Calculated properties

compound	symmetry	case	theory	remark	result	measured
C$_{4}$H$_{5}$BrClN$_{3}$	P$\bar{1}$	+1.5% equibiaxial strain in (001)	PET-OMAD-S+D3(BJ) (machine-learned potential)	doubtful: the cell isn't fully relaxed	volume 11.4 Å³ per atom	unstrained C4H5BrClN3 (P-1): volume 11.97 Å³/atom (158 K, diffraction)
AsSeU	P4/nmm	-	MACE-MPA-0 (machine-learned potential)	-	Hill shear modulus 49.65 GPa; VRH Young's modulus 124.0 GPa; elastic stiffness constant C$_{11}$ 150.0 GPa; elastic stiffness constant C$_{12}$ 83.85 GPa; elastic stiffness constant C$_{13}$ 45.74 GPa; elastic stiffness constant C$_{33}$ 111.4 GPa	-